crystal	space group	functional	bulk modulus [GPa]	experiment
MoV<sub>2</sub>N	P4/nmm, No. 129	GGA-PBEsol	271	-
PbCd<sub>5</sub>Te<sub>3</sub>S<sub>3</sub>	P1, No. 1	r²SCAN	43	-
Sr2CuGa	R3m	MACE-MPA-0 (machine-learned potential)	19	-
Mg<sub>2</sub>CdZn<sub>2</sub>O<sub>5</sub>	R-3m, No. 166	PET-MAD-S 1.6 (machine-learned potential)	164	-
Ta<sub>5</sub>Pt<sub>3</sub>	Cmmm, No. 65	PET-MAD-S 1.6 (machine-learned potential)	206	-
Al<sub>3</sub>Bi<sub>2</sub>SbO<sub>6</sub>	C2/m, No. 12	HISS	167	-
Mg<sub>2</sub>Zr<sub>2</sub>Cd	I4/mmm, No. 139	MACE-MPA-0 (machine-learned potential)	62	-
ordered Al<sub>0.5</sub>In<sub>1.5</sub>S<sub>3</sub>	Cm, No. 8	GGA-PBEsol	21	-
antiperovskite Sc<sub>3</sub>CSn	-	GGA-PBEsol	109	-
RbCdYBrCl<sub>5</sub>	P1, No. 1	GGA-PBEsol	14	-
In<sub>3</sub>Al<sub>3</sub>PSb<sub>5</sub>	P3m1, No. 156	MACE-MPA-0 (machine-learned potential)	48	-
SrLa<sub>2</sub>	I4/mmm, No. 139	PET-OMat-S (machine-learned potential)	19	-
TiCu<sub>3</sub>	Pm-3m, No. 221	BEEF-vdW	108	-
Sr<sub>4</sub>GeTeI<sub>2</sub>	P2/m, No. 10	GGA-PBEsol	23	-
LiScC	F-43m, No. 216	PET-OMAD-S+D3(BJ) (machine-learned potential)	117	-
Ba<sub>2</sub>Zn<sub>2</sub>Al	Immm, No. 71	PET-MAD-S 1.6 (machine-learned potential)	27	-
KSnH	P2<sub>1</sub>/m, No. 11	GGA-PBEsol	16	-
V<sub>4</sub>AuSnC<sub>2</sub>	P-6m2, No. 187	PET-OMAD-S (machine-learned potential)	176	-
ZrNiSi	Pnma	r²SCAN	172	-
Cu<sub>3</sub>VSe<sub>3</sub>Te	R3m, No. 160	GGA-PBEsol	41	-
SrCO3	Ama2	SevenNet-l3i5 (machine-learned potential)	45	SrCO3 (Pnma): bulk modulus 64 GPa (Brillouin scattering)
CaV<sub>2</sub>Ga<sub>4</sub>	I4/mmm, No. 139	HSE06	111	-
RbLiTlSb	R3m	AM05	15	-
BaMg<sub>2</sub>P<sub>2</sub>	I4/mmm, No. 139	PET-OMAD-S (machine-learned potential)	46	-
Y<sub>2</sub>O<sub>2</sub>BrI	P4mm, No. 99	rVV10	39	-
RuNiZn2	P4/mmm	GGA-PBEsol	191	-
Ba3STe2	I4/mmm	PET-OMat-S (machine-learned potential)	30	-
Ca6Si2O	Fm-3m	SG4	47	-
Ti<sub>3</sub>RuAl<sub>2</sub>N<sub>2</sub>	P3m1, No. 156	GGA-PBEsol	163	-
Zr<sub>2</sub>Au<sub>3</sub>In<sub>2</sub>	R-3m, No. 166	GGA-PBEsol	113	-
ordered Ta<sub>0.5</sub>Nb<sub>0.5</sub>	Fd-3m, No. 227	PET-OMAD-S (machine-learned potential)	161	-
CaMoS<sub>4</sub>	I4<sub>1</sub>/a, No. 88	PET-OMAD-S (machine-learned potential)	42	-